First-principles data

Formula  Space group  System  Functional  Remark  Result  experiment
SnPbGe$_2$ (tin lead germanide)  R3m, rhombohedral  uniaxial [0001] strain of +1%  MACE-MPA-0 (machine-learned potential)  -  strain energy per atom 0.464 meV atom⁻¹; uniaxial stress (+ tensile, − compressive) 0.490 GPa  -
VReS2Se2  -  sheet  PBEsol  -  formation enthalpy -0.73 eV per atom  -
ordered In$_{0.5}$Ga$_{0.5}$P  P3m1, trigonal  -  PBEsol  -  mass per unit volume 4.510 g/cm^3; ⟨d$_{NN}$⟩ 2.405 angstrom; unit-cell parameter a 3.986 angstrom; c-axis lattice parameter 6.593 angstrom; average P-site bond length (4 nearest neighbors) 2.453 angstrom  -
fcc platinum  -  -  PBEsol  -  K$_0$ 283 GPa  bulk modulus 278.3 GPa (298 K, isothermal)
half-Heusler PdMnSb  F-43m  -  r2SCAN+rVV10  -  DOS near E$_F$ (about ±0.2 eV) 0.303 states/eV per atom; Fermi-surface average of v$_F$ 8.523 10⁵ m/s; near-E$_F$ spin polarization 35.48 %; maximum local spin moment 4.191 Bohr magnetons  ordered moment 3.95 μB (half-Heusler, for Mn, spin moment only, XMCD sum rules)
RbAu$_3$Se$_2$ (rubidium gold selenide)  P$\bar{3}$m1, trigonal  uniaxial [0001] strain of +1.5%  PBE  -  ⟨ε$_⊥$⟩ -0.435 %  -
ordered WS$_{1.5}$Te$_{0.5}$  P3m1, trigonal  -  HSEsol  -  theoretical lowest direct bandgap 1.524 eV  -
ordered InGa$_{0.5}$Al$_{0.5}$O$_3$  P$\bar{6}$m2, hexagonal  uniaxial [0001] strain of +2.25%  PBE  -  strain energy per atom 3.646 meV atom⁻¹; uniaxial stress (+ tensile, − compressive) 4.446 GPa  -
ordered Sn$_{0.0625}$Ge$_{0.1875}$Si$_{0.75}$  R3m, rhombohedral  (0001) in-plane biaxial strain of +1.5%  HSEsol  -  theoretical E$_g$ 0.55 eV  -
ordered Ge$_{0.25}$Si$_{0.75}$  P$\bar{6}$m2, hexagonal  (11$\bar{2}$0) in-plane biaxial strain of -0.75%  PBEsol  without LO-TO splitting  highest Γ-point phonon frequency 498 cm^-1  Ge0.25Si0.75 (diamond-type random alloy, Fd-3m): highest zone-centre phonon 502 cm⁻¹ (film, 300 K, Raman scattering)
KCaCO3F  P-6m2  -1.2% biaxial strain in the (0001) plane  PBEsol  -  theoretical E$_g$ 4.41 eV  -
TiMo  Pm-3m  -  vdW-DF-cx  -  average volume per atom 15.3 Å^3/atom  -
lanthanum arsenide  F$\bar{4}$3m, cubic  -  PBEsol  -  average volume per atom 37.9 Å^3/atom  LaAs (Fm-3m): volume 29.09 Å³/atom (diffraction)
ordered Hg$_{0.25}$Zn$_{0.75}$Te  Amm2, orthorhombic  -3% [010] uniaxial strain, lateral dimensions fixed  Stillinger-Weber (force field)  -  strain energy per atom 7.146 meV atom⁻¹; uniaxial stress (+ tensile, − compressive) -2.653 GPa  -
ordered Sn$_{0.5}$Si$_{0.5}$O$_2$  P$\bar{4}$2$_1$m, tetragonal  -  PET-OMAD-S (machine-learned potential)  -  average volume per atom 9.9 Å^3/atom  -
demicheleite-(Br) (bismuth sulfobromide)  -  -  LDA (VWN)  -  theoretical lowest direct bandgap 1.838 eV  BiSBr (Pnma): smallest direct gap 2.03 eV (film, photothermal deflection spectroscopy)
Mg2CdZn3O6  Cm  -  PBEsol  -  smallest first-neighbour distance of cadmium 2.143 angstrom; d$_{max}$ from Cd to its first coordination shell 2.164 angstrom  -
Ni2CrGa3O8  P1  -  r2SCAN  -  maximum local spin moment 2.880 Bohr magnetons  -
intermetallic CuBi  P6$_3$/mmc, hexagonal  uniaxial [1$\bar{1}$00] strain of +1.2%  PBEsol  -  lowest ω$_{opt}$(Γ) (< 0 if imaginary) 63.01 cm^-1  -
zinc-blende GaAs  F-43m  -2% biaxial strain in the (001) plane  LDA  -  lowest ω$_{opt}$(Γ) (< 0 if imaginary) 278.6 cm^-1  -
tetragonal strontium titanate  I4/mcm, tetragonal  (001) in-plane biaxial strain of +1.5%  PET-OMat-S (machine-learned potential)  -  average volume per atom 12.5 Å^3/atom  unstrained SrTiO3 (I4/mcm): volume 11.84 Å³/atom (diffraction)
demicheleite-(I) (bismuth sulfoiodide)  -  -  r2SCAN+D3(BJ)  -  d$_{max}$ from S to its first coordination shell 2.751 angstrom  -
TiVCN  P4/mmm  +3% uniaxial strain along [001], other dimensions held  GFN1-xTB (tight binding)  -  strain energy per atom 10.02 meV atom⁻¹; uniaxial stress (+ tensile, − compressive) 10.74 GPa  -
TaVN$_2$ (tantalum vanadium nitride)  P$\bar{6}$m2, hexagonal  (10$\bar{1}$0) in-plane biaxial strain of +1.2%  PET-MAD-S 1.6 (machine-learned potential)  -  strain energy per atom 6.128 meV atom⁻¹; average in-plane stress (tensile positive) 8.409 GPa  -